First-principles data

Task: estimate the DFT (PBEsol) result for TiZrGe (Cmcm).
Answer: formation energy -0.7 eV per atom

Task: estimate the r2SCAN meta-GGA result for LaY2AlO6 (R3).
Answer: formation energy -3.6 eV per atom

Task: estimate the DFT (PBEsol) result for Cu3Se2 (P4mm).
Answer: formation energy -0.1 eV per atom
When Cu3Se2 (P-421m) is measured, the formation enthalpy is -98.9 kJ/mol, or -0.205 eV/atom (powder, 298.15 K, calorimetry).

Q: What does vdW-DF-cx give for TaCuS2 (P63mc)?
A: The formation energy is -1.0 eV per atom.

Task: estimate the DFT (PBEsol) result for PdRuCo8 (P2/m) (1/1 SL).
Answer: formation energy 0.1 eV per atom

Task: estimate the PBE+D3(BJ) result for SnGeSe4 (P-3m1) (1/1 SL).
Answer: formation energy -0.2 eV per atom

Task: estimate the PET-OMAD-S (machine-learned potential) result for SrPtAs (P63/mmc).
Answer: formation energy -1.0 eV per atom

Task: estimate the DFT (PBEsol) result for TaNbO4F2 (Pmmm) (3 + 3 superlattice).
Answer: formation energy -2.9 eV per atom